Computed values

B1 ZrC was studied in r²SCAN0, where its ΘD equals 747 K. Experiment gives it a Debye temperature of 699 K (experimental value quoted from Chang).

fcc Ca [Fm3̄m, No. 225] was studied in B3LYP, where its ΘD equals 236 K. In experiments on Ca (Fm-3m), the Debye temperature is 230 K (fcc, 298 K, calorimetric).

ZrSiS [P4/nmm, No. 129] was studied in B3LYP, where its ΘD equals 542 K.

hcp Sc was studied in PBE0, where its ΘD equals 431 K. As measured, Sc (P63/mmc) has a Debye temperature of 346 K (calorimetric, low-temperature limit).

Rh was studied in HSEsol, where its ΘD equals 534 K. As measured, it has a Debye temperature of 480 K (low-temperature value).

Within r²SCANh, LiNbO3-type TaLiO₃ is found to have a ΘD of 537 K. Experiment gives it a Debye temperature of 452 K (diffraction, tantalum-rich crystal, X-ray Debye-Waller factor).

Within r2SCAN, CuCa₂O₃ [Immm, No. 71] is found to have a ΘD of 570 K. Experiment gives it a Debye temperature of 513 K (polycrystal, calorimetric, heat capacity fit).

CuCs₂Cl₄ [Pnma, No. 62] was studied in r²SCANh, where its ΘD equals 121 K.

Within PBE0, rutile MnF₂ [P4₂/mnm, No. 136] is found to have a ΘD of 398 K. Experimentally, it has a Debye temperature of 367 K (rutile, from elastic constants).

Within HSE06+D3, Ti2GeC MAX phase [P63/mmc] is found to have a ΘD of 680 K. In experiments on Ti2GeC (P63/mmc), the Debye temperature is 625 K (211 MAX phase, calorimetric).

Within r²SCAN0, chalcopyrite GaAgS₂ [I4̄2d, No. 122] is found to have a ΘD of 260 K. In the lab, GaAgS2 (I-42d) shows a Debye temperature of 255 K (T -> 0 K).

Lu [P63/mmc] was studied in r2SCAN, where its ΘD equals 203 K. When it is measured, the Debye temperature is 185 K (from elastic constants, at 0 K).

Within r²SCANh, zinc-blende AlP [F4̄3m, No. 216] is found to have a ΘD of 572 K. Experimentally, AlP (F-43m) has a Debye temperature of 687 K (300 K).